{"formula": "Sc2Sb2SeTe5", "sg": "Cm", "xc": "PET-OMAD-S (machine-learned potential)", "remark": "without LO-TO splitting", "top zone-centre optical mode [cm^-1]": 236}
{"formula": "NiSi", "sg": "Cmmm", "case": "on the lattice of TiSi", "xc": "DFT (PBEsol)", "remark": "without LO-TO splitting", "top zone-centre optical mode [cm^-1]": 69, "experiment": "NiSi (Pnma): highest zone-centre phonon 398 cm⁻¹ (film, Raman scattering at room temperature)"}
{"formula": "AsMg3P", "sg": "Pmm2", "xc": "PBE+D3", "remark": "without LO-TO splitting", "top zone-centre optical mode [cm^-1]": 370}
{"formula": "niobium diselenide", "case": "isolated sheet", "xc": "r2SCAN meta-GGA", "remark": "without LO-TO splitting", "top zone-centre optical mode [cm^-1]": 293}
{"formula": "niobium disulfide", "case": "isolated sheet, +3% biaxial strain in its plane", "xc": "DFT (PBEsol)", "remark": "without LO-TO splitting", "top zone-centre optical mode [cm^-1]": 372}
{"formula": "CdHg3S2Se2", "sg": "P3m1", "xc": "PET-OMAD-S (machine-learned potential)", "remark": "without LO-TO splitting", "top zone-centre optical mode [cm^-1]": 266}
{"formula": "ordered Cs0.6Na0.4Br", "sg": "I4/mmm", "xc": "DFT (PBEsol)", "remark": "without LO-TO splitting", "top zone-centre optical mode [cm^-1]": 158}
{"formula": "InGa4N5", "sg": "R3m", "xc": "PET-OMAD-S (machine-learned potential)", "remark": "without LO-TO splitting", "top zone-centre optical mode [cm^-1]": 707}
{"formula": "GaN4Y3", "sg": "P-43m", "xc": "revPBE", "remark": "without LO-TO splitting", "top zone-centre optical mode [cm^-1]": 555}
{"formula": "AgSnAs", "sg": "P42/mmc", "xc": "PET-OMAD-S (machine-learned potential)", "remark": "without LO-TO splitting", "top zone-centre optical mode [cm^-1]": 267}
{"formula": "AlGaO6Se", "sg": "P-421m", "xc": "DFT (PBE)", "remark": "without LO-TO splitting", "top zone-centre optical mode [cm^-1]": 775}
{"formula": "AlC6Ta8Ti", "sg": "P-6m2", "xc": "PET-OMat-S (machine-learned potential)", "remark": "without LO-TO splitting", "top zone-centre optical mode [cm^-1]": 688}
{"formula": "2H-tungsten diselenide", "xc": "CHGNet 0.3.0+D3(BJ) (machine-learned potential)", "remark": "without LO-TO splitting", "top zone-centre optical mode [cm^-1]": 296, "experiment": "highest zone-centre phonon 310 cm⁻¹ (resonant Raman scattering)"}
{"formula": "GeMgNi4", "sg": "P-6m2", "xc": "PET-OMat-S (machine-learned potential)", "remark": "without LO-TO splitting", "top zone-centre optical mode [cm^-1]": 375}
{"formula": "Pb2S3TeZn2", "sg": "P3m1", "xc": "PET-OMat-S (machine-learned potential)", "remark": "without LO-TO splitting", "top zone-centre optical mode [cm^-1]": 266}
{"formula": "cubic strontium titanate", "sg": "Pm-3m", "case": "+3% biaxial strain in the (001) plane", "xc": "r2SCAN+D3(BJ)", "remark": "without LO-TO splitting", "top zone-centre optical mode [cm^-1]": 540, "experiment": "unstrained SrTiO3 (cubic perovskite, Pm-3m): highest zone-centre phonon 546 cm⁻¹ (earlier experimental reports)"}
{"formula": "marcasite-type RuSb2", "sg": "Pnnm", "case": "+2% biaxial strain in the (001) plane, other dimensions held", "xc": "PET-OMat-S+D3(BJ) (machine-learned potential)", "remark": "without LO-TO splitting", "top zone-centre optical mode [cm^-1]": 227}
{"formula": "GeSi5", "sg": "P2/m", "case": "at 3 GPa", "xc": "Tersoff (force field)", "remark": "without LO-TO splitting", "top zone-centre optical mode [cm^-1]": 552}
{"formula": "CaPSY", "sg": "P4/mmm", "xc": "SevenNet-0 (machine-learned potential)", "remark": "without LO-TO splitting", "top zone-centre optical mode [cm^-1]": 259}
{"formula": "BTaO4", "sg": "I41/amd", "xc": "r2SCAN meta-GGA", "remark": "without LO-TO splitting", "top zone-centre optical mode [cm^-1]": 1004}
{"formula": "wurtzite indium phosphide", "case": "+1% biaxial strain in the (0001) plane", "xc": "DFT (PBEsol)", "remark": "without LO-TO splitting", "top zone-centre optical mode [cm^-1]": 325, "experiment": "unstrained InP (zinc blende (B3), F-43m): highest zone-centre phonon 306.9 cm⁻¹ (confocal micro-Raman)"}
{"formula": "InGaAlAs3", "sg": "P3m1", "xc": "DFT (PBEsol)", "remark": "without LO-TO splitting", "top zone-centre optical mode [cm^-1]": 358}
{"formula": "α-alane (aluminum hydride)", "case": "at 4.5 GPa", "xc": "r2SCAN meta-GGA", "remark": "without LO-TO splitting", "top zone-centre optical mode [cm^-1]": 2105}
{"formula": "InGaSb2", "sg": "P3m1", "case": "-3% biaxial strain in the (10-10) plane, other dimensions held", "xc": "PET-MAD-S 1.6 (machine-learned potential)", "remark": "without LO-TO splitting", "top zone-centre optical mode [cm^-1]": 225}
{"formula": "ErHfC4", "sg": "Pmmm", "xc": "PET-OMat-S (machine-learned potential)", "remark": "without LO-TO splitting", "top zone-centre optical mode [cm^-1]": 943}
{"formula": "Se3Y4", "sg": "R-3m", "xc": "PET-OMat-S (machine-learned potential)", "remark": "without LO-TO splitting", "top zone-centre optical mode [cm^-1]": 209}
{"formula": "BInN2", "sg": "P3m1", "case": "on the lattice of GaBN2", "xc": "DFT (PBEsol)", "remark": "without LO-TO splitting", "top zone-centre optical mode [cm^-1]": 1395}
{"formula": "Mg2H2O3", "case": "sheet", "xc": "DFT-LDA", "remark": "doubtful; without LO-TO splitting", "top zone-centre optical mode [cm^-1]": 3852}
{"formula": "Cu6SbSn", "sg": "P4/mmm", "xc": "SevenNet-l3i5 (machine-learned potential)", "remark": "without LO-TO splitting", "top zone-centre optical mode [cm^-1]": 184}
{"formula": "Cd2Se2TeZn", "sg": "P3m1", "xc": "PET-OMAD-S (machine-learned potential)", "remark": "without LO-TO splitting", "top zone-centre optical mode [cm^-1]": 214}
{"formula": "Zn5Pb", "sg": "R32", "xc": "PET-OMAD-S (machine-learned potential)", "remark": "without LO-TO splitting", "top zone-centre optical mode [cm^-1]": 186}
{"formula": "buetschliite (C2CaK2O6)", "case": "-1% biaxial strain in the (10-10) plane", "xc": "DFT (PBEsol)", "remark": "without LO-TO splitting", "top zone-centre optical mode [cm^-1]": 1425, "experiment": "unstrained C2CaK2O6 (R-3m): highest zone-centre phonon 1401 cm⁻¹ (Raman spectroscopy)"}